First-principles data

monoclinic Cl$_4$CuIn (P2/m, monoclinic), external pressure of 4 GPa / PBE+D3(BJ) / cell volume per atom 20.1 Å³/atom
trigonal NbS$_8$TiW$_2$ (P3m1, trigonal), -2% biaxial strain parallel to (0001) / GFN1-xTB (tight binding) / cell volume per atom 16.1 Å³/atom
monoclinic AlBIn$_2$N$_4$ (Pm, monoclinic) / PET-OMat-S (machine-learned potential) / cell volume per atom 12.1 Å³/atom
tetragonal CCd$_2$K$_4$S$_2$ (P4/mmm, tetragonal), external pressure of 1.5 GPa / GGA-PBE / cell volume per atom 26.0 Å³/atom
orthorhombic silicon diselenide / PET-OMat-S+D3(BJ) (machine-learned potential) / cell volume per atom 27.1 Å³/atom; vs measured: volume 28.25 Å³/atom (diffraction)
BiI (F-43m) / PBE+D3(BJ) / cell volume per atom 51.3 Å³/atom; vs measured: BiI (C2/m): volume 39.78 Å³/atom (diffraction)
ZnSe (zinc selenide) / r2SCAN+D3(BJ) / cell volume per atom 22.2 Å³/atom; vs measured: volume 22.76 Å³/atom (diffraction)
hexagonal GaGeN$_2$ (P6$_3$/mmc, hexagonal) / MACE-MPA-0 (machine-learned potential) / cell volume per atom 12.4 Å³/atom